With DFT (r2SCAN), we obtain for GaAlS3 (C2/m) a ΔE_f of -1.00 eV per atom.
With DFT (PBE), we obtain for Hf3Si3N8 (R3) (remark: doubtful: it includes the strain energy of another functional's geometry) a ΔE_f of -1.14 eV per atom.
Calculations on R-Nb2O5 (C2/m) with DFT (PBE) yield a ΔE_f of -2.71 eV per atom. As measured, Nb2O5 (high-temperature form, P2/m) has a formation enthalpy of -2.812 eV/atom (298 K).
Calculations on GaAl5Sb3As3 (Pm) with SevenNet-l3i5 (machine-learned potential) yield a ΔE_f of -0.29 eV per atom.
With DFT (PBE), we obtain for an atomically thin sheet of BiNbC2 (R3m) (1 layer) (remark: doubtful: it includes the strain energy of another functional's geometry) a ΔE_f of 0.70 eV per atom.
Calculations on Hf4S7O (P1) with WC yield a ΔE_f of -1.80 eV per atom.
With DFT (PBE), we obtain for TiSiO4 (Cmmm) (remark: doubtful: it includes the strain energy of another functional's geometry) a ΔE_f of -2.76 eV per atom.
With PBEsol+D3(BJ), we obtain for NaAgAu2F8 (I422) a ΔE_f of -1.39 eV per atom.
With DFT (PBEsol), we obtain for CsICl2 (R-3m) a ΔE_f of -1.27 eV per atom. When CsICl2 (R-3m) is measured, the formation enthalpy is -511 kJ/mol (powder, reaction calorimetry with aqueous silver nitrate).
With PBE+D3(BJ), we obtain for an atomically thin sheet of HfZrSe3Te (Pm) (1 layer) a ΔE_f of -1.10 eV per atom.
With PBE+D3(BJ), we obtain for AgInGe2O6 (R-3) (remark: doubtful: it includes the strain energy of another functional's geometry) a ΔE_f of -1.30 eV per atom.
Calculations on TiCo2Hg (Fm-3m) with DFT (r2SCAN) yield a ΔE_f of 0.09 eV per atom.
With PBE+D3(BJ), we obtain for an atomically thin sheet of TaWSe4 (C2/m) (1 layer) a ΔE_f of -0.55 eV per atom.
With MACE-MPA-0 (machine-learned potential), we obtain for an atomically thin sheet of YCl (R-3m) (1 layer) (remark: doubtful: it includes the strain energy of another functional's geometry) a ΔE_f of -1.60 eV per atom.
Calculations on ScNbAlGaSb2 (Cm) with DFT (r2SCAN) (remark: doubtful: it includes the strain energy of another functional's geometry) yield a ΔE_f of -0.32 eV per atom.
Calculations on a sheet of Hf3ZrS2Se4Te2 with rev-vdW-DF2 yield a ΔE_f of -1.25 eV per atom.